Simulation summary

## trigonal HgC₆As in No. 143
r²SCAN+rVV10 results
average volume per atom: 12.9 Å^3/atom

## cubic AgMn₂₂B₆ in No. 225
r2SCAN results
average volume per atom: 11.4 Å^3/atom

## cubic Ra₄CsB₃N₆ in No. 229
r2SCAN results
average volume per atom: 21.4 Å^3/atom

## Sc2GaO4 in R3m
r2SCAN results
average volume per atom: 13.4 Å^3/atom

## In3N in P63/m
r2SCAN results
average volume per atom: 22.8 Å^3/atom

## orthorhombic IrNi₂Fe₂ in No. 51
r2SCAN results
average volume per atom: 12.1 Å^3/atom

## CaZn2Cl6 in P-31m
r2SCAN results
average volume per atom: 22.9 Å^3/atom

## rhombohedral FeMnYSrO₆ in No. 146
r²SCAN+U results
average volume per atom: 11.3 Å^3/atom

## orthorhombic Co₂BaO₃ in No. 36
r²SCAN+U results
average volume per atom: 15.0 Å^3/atom

## monoclinic VFe₂O₅ in No. 9
r²SCAN+U results
average volume per atom: 10.3 Å^3/atom

## TiNiSi-type CoMnSi
r2SCAN results
average volume per atom: 12.0 Å^3/atom
measured: volume = 12.34 Å³/atom (diffraction)

## Hf4WAl2Si in I4/mcm
r2SCAN results
average volume per atom: 18.1 Å^3/atom

## CuAsF5 in P-1
r²SCAN+rVV10 results
average volume per atom: 14.4 Å^3/atom

## triclinic PdCu₃SbSe₅ in No. 1
r²SCAN+rVV10 results
average volume per atom: 22.3 Å^3/atom

## monoclinic In₂B in No. 11
r2SCAN results
average volume per atom: 20.5 Å^3/atom

## rhombohedral HfCoS₃ in No. 166
r²SCAN+rVV10 results
average volume per atom: 20.4 Å^3/atom

## InThMo2N5 in P21/m
r²SCAN+rVV10 results
average volume per atom: 15.1 Å^3/atom

## hexagonal Ni₂NbAs₃ in No. 194
r²SCAN+rVV10 results
average volume per atom: 15.3 Å^3/atom

## monoclinic Pt₃CaP₂F₂ in No. 7
r2SCAN results
average volume per atom: 15.7 Å^3/atom

## Cs2Mg3H8 in C2/m
r2SCAN results
average volume per atom: 16.8 Å^3/atom

## monoclinic ScTbLa₂O₆ in No. 11, no spin
r²SCAN+U results
average volume per atom: 14.4 Å^3/atom

## tetragonal ZrFeO₄ in No. 88
r²SCAN+U results
average volume per atom: 10.8 Å^3/atom

## tetragonal BeCuLiSiO₄ in No. 82
r²SCAN+rVV10 results
average volume per atom: 9.1 Å^3/atom

## orthorhombic AlSc₂N₃ in No. 62
r2SCAN results
average volume per atom: 13.4 Å^3/atom